We ran DFT-r2SCAN on zincblende GaN (under biaxial strain of -1% in the (110) plane) and found that its density ρ is 6.166 g cm⁻³, its mean nearest-neighbour (NN) spacing is 1.938 Å, its shortest Ga–neighbor distance in the first coordination shell is 1.938 Å, its longest Ga–X distance (X = first-shell neighbor) is 1.946 Å and its lattice strain perpendicular to the (110) planes is 0.564 %. As measured, unstrained GaN (zincblende, F-43m) has a density of 6.095 g/cm³.
When BaSr2Zn3O6 (space group C2) is calculated with AM05, the enthalpy of mixing ΔH_mix from the P3121 end members BaZnO2 and SrZnO2 is 0.563 meV atom⁻¹.
We ran rVV10 on HfZrS3Te (space group P3m1, trigonal) and found that its bulk modulus K is 35 GPa.
We ran DFT-PBEsol on gamma-TiCu (space group P4/nmm) (-3% biaxial strain in the (110) plane) and found that its volume is 13.3 A^3/atom. When unstrained TiCu (P4/nmm) is measured, the volume is 14.22 Å³/atom (diffraction).
We ran MACE-MPA-0+D3(BJ) (machine-learned potential) on BaIrAsO6 (space group P312) and found that its GH is 34.79 GPa, its E_Hill is 93.12 GPa, its single-crystal elastic constant C11 is 175.9 GPa, its single-crystal elastic constant C12 is 94.72 GPa, its single-crystal elastic constant C13 is 59.24 GPa and its single-crystal elastic constant C33 is 118.2 GPa.
We ran SCAN+rVV10 on Cs2AcLaTeS3 (space group Pm) (remark: doubtful) and found that its conduction-band effective mass is 0.54 m0.
When RhAl3 (space group Cmcm, orthorhombic) is calculated with DFT-r2SCAN, the density ρ is 5.158 g cm⁻³, the mean nearest-neighbour (NN) spacing is 2.555 Å, the lattice constant a is 2.987 Å, the b lattice parameter is 9.497 Å, the c is 8.345 Å and the minimum distance from Rh to any other atom is 2.548 Å.
When Mg2ZrIn (space group P4/mmm) is calculated with HISS, the volume is 22.4 A^3/atom.
When Nb2Co (space group I4/mcm, tetragonal) is calculated with PET-OMat-S (machine-learned potential), the lowest zone-center optical phonon frequency (negative if imaginary) is 134.3 1/cm.
When InGaAsSb (space group R3m, rhombohedral) is calculated with DFT-PBEsol (remark: doubtful: two programs disagree under PBEsol; metallic, and in good metals electrons carry most of the heat; the lattice part leaves out scattering by electrons, so may be too high), the directionally averaged lattice thermal conductivity κL at 300 K is 8.015 W m⁻¹ K⁻¹, the in-plane (⊥ c) lattice thermal conductivity at 300 K is 8.229 W m⁻¹ K⁻¹, the c-axis lattice thermal conductivity at 300 K is 7.585 W m⁻¹ K⁻¹ and the mean phonon thermal conductivity κph at 300 K, excluding phonon-isotope scattering is 8.057 W m⁻¹ K⁻¹.
We ran DFT-r2SCAN on Y2ScNa3O6 (space group C2/m, monoclinic) (keeping the Y2ScCu3O6 lattice) and found that its lowest zone-center optical phonon frequency (negative if imaginary) is -201.9 1/cm, its mean clamped-ion dielectric constant is 3.521 and its zero-frequency electronic refractive index (directional average) is 1.876.
When YSbSe (space group I4/mmm, tetragonal) is calculated with DFT-PBEsol, the single-crystal elastic constant C33 is 142.8 GPa, the single-crystal elastic constant C44 is 32.22 GPa, the Poisson's ratio (Voigt–Reuss–Hill average) is 0.268, the polycrystalline longitudinal sound velocity is 4.469 km/s, the isotropic aggregate VS is 2.515 km/s and the Debye temperature from elastic constants is 286.6 K.
We ran DFT-r2SCAN on MnIr2 (space group Cmmm, orthorhombic) (+2.4% uniaxial deformation along [010]) and found that its DOS within ~0.2 eV of EF is 0.937 states/eV per atom, its DOS spin polarization near EF is 54.23 %, its maximum spin magnetic moment on a single atom is 3.504 Bohr magnetons and its elastic strain energy is 7.321 meV atom⁻¹.
When K2ThSnSe3S (space group Pm) is calculated with DFT-PBEsol, the ΔHf is -1.32 eV per atom.
We ran MACE-MPA-0 (machine-learned potential) on Ca2MgN2 (space group C2/m, monoclinic) (under biaxial strain of +1% in the (001) plane) and found that its elastic strain energy is 1.419 meV atom⁻¹ and its avg. in-plane stress (+ = tension) is 1.291 GPa.
When Sr2AlNbO6 (space group Fm-3m, cubic) (+3% uniaxial deformation along [111]) is calculated with DFT-PBEsol, the static k value is 31.9. In the lab, unstrained Sr2AlNbO6 (Fm-3m) shows a static permittivity of 19 (ceramic, at 8.3 GHz, sintered in oxygen).
When YScAlN3 (space group P3m1, trigonal) is calculated with N12, the volume is 11.1 A^3/atom.
When CsRb3H4Po4 (space group Imm2, orthorhombic) is calculated with GAM, the ΔHf is -0.45 eV per atom.
When SnSTe (space group F-43m, cubic) is calculated with DFT-r2SCAN, the ΔHf is -0.30 eV per atom.
When In2Al4P5As (space group P3m1, trigonal) is calculated with DFT-r2SCAN, the ΔHf is -0.59 eV per atom.
We ran AM05 on PtCu (space group Pm-3m) and found that its calculated band gap is 0.00 eV.
We ran PET-OMAD-S (machine-learned potential) on Al2Se2Te (space group I41md, tetragonal) (-3% uniaxial deformation along [100]) and found that its elastic strain energy is 4.136 meV atom⁻¹ and its tension-positive uniaxial stress is -1.477 GPa.
When SrBi2O4 (space group C2/m) (+1.5% biaxial strain in the (100) plane, other dimensions held) is calculated with rVV10, the elastic strain energy is 2.459 meV atom⁻¹ and the avg. in-plane stress (+ = tension) is 1.372 GPa.
When Ge5SSe2Te2 (space group R3m, rhombohedral) is calculated with DFT-PBEsol (remark: without LO-TO splitting), the highest-frequency Γ mode without LO–TO splitting is 227 1/cm.
When Ag2HgSiSe3Te (space group Cm, monoclinic) (under biaxial strain of +1.5% in the (001) plane) is calculated with DFT-r2SCAN, the volume is 27.4 A^3/atom.
When TiSnO4 (space group I41md) is calculated with r2SCAN+D3(BJ)-ATM, the volume is 11.2 A^3/atom.
We ran SevenNet-l3i5 (machine-learned potential) on Fe2Ni3Au (space group P4/mmm, tetragonal) and found that its lowest zone-center optical phonon frequency (negative if imaginary) is 73.12 1/cm.
We ran OFR2 on ZrTiSe2Te2 (space group P3m1) (remark: doubtful: it includes the strain energy of another functional's geometry) and found that its ΔHf is -1.10 eV per atom.
When Ga2AlP2As (space group I-4m2, tetragonal) is calculated with SCAN, the volume is 21.2 A^3/atom.
When Sc3Au2Sn3 (space group P-62m, hexagonal) is calculated with PET-OMat-S (machine-learned potential), the volume is 21.7 A^3/atom.
When Cd3GeI8 (space group R-3m, rhombohedral) (under biaxial strain of +1% in the (0001) plane) is calculated with DFT (LDA) (remark: without LO-TO splitting), the highest-frequency Γ mode without LO–TO splitting is 155 1/cm.
We ran DFT (LDA) on CuPtAg4 (space group C2/m) and found that its ΔHf is 0.05 eV per atom.